Calculated properties

Compound & Symmetry & System & Theory & Remark & Result & lab value \\
\hline
ordered CdSe$_{0.75}$S$_{0.25}$ & Pm$\bar{3}$m, cubic & -1% equibiaxial strain in (001) & DFT (LDA) & - & ΔE vs. the undeformed cell 2.096 meV atom⁻¹; half-trace of the in-plane stress tensor (compression negative) -1.653 GPa & - \\
PdNi$_3$Ge$_4$ & Pm, monoclinic & -0.75% uniaxial deformation along [001] & DFT (PBEsol) & - & average volume per atom 13.8 Å^3/atom & - \\
Zr4CAs4 & I4/mmm & +4.5% biaxial strain in the (001) plane & PET-MAD-S 1.6 (machine-learned potential) & - & ΔE vs. the undeformed cell 48.00 meV atom⁻¹; half-trace of the in-plane stress tensor (compression negative) 6.401 GPa & - \\
GeO$_2$ & Pccn, orthorhombic & - & DFT (r2SCAN) & - & a-axis length 4.972 angstrom; lattice parameter b 8.775 angstrom; unit-cell edge length c 8.832 angstrom; D$_{calc}$ 3.607 g cm⁻³; mean nearest-neighbor separation 1.727 angstrom; minimum distance from Ge to its nearest neighbors 1.715 angstrom & GeO2 (amorphous, vitreous): density 3.637 g/cm³ (298 K) \\
Al$_2$Cu & I4/mmm, tetragonal & under 9 GPa pressure & DFT (PBEsol) & - & average volume per atom 13.3 Å^3/atom & Al2Cu (I4/mcm) at ambient pressure: volume 14.96 Å³/atom (diffraction) \\
Hf3Mo3C2N4 & P-3m1 & at 10 GPa & DFT (r2SCAN) & - & a-axis length 3.032 angstrom; unit-cell edge length c 16.61 angstrom; D$_{calc}$ 11.34 g cm⁻³; mean nearest-neighbor separation 2.217 angstrom; minimum distance from N to its nearest neighbors 2.203 angstrom; distance from nitrogen to the furthest atom in its first coordination sphere 2.266 angstrom & - \\
SrPbTi$_2$O$_6$ & I$\bar{4}$2m, tetragonal & - & DFT (PBEsol) & doubtful & conduction-band effective mass 0.62 m₀ & - \\
kyanite (Al$_2$SiO$_5$) & P$\bar{1}$, triclinic & +1.5% uniaxial deformation along [001] & SevenNet-0+D3(BJ) (machine-learned potential) & - & ΔE vs. the undeformed cell 1.710 meV atom⁻¹; uniaxial normal stress (compression negative) 3.969 GPa & - \\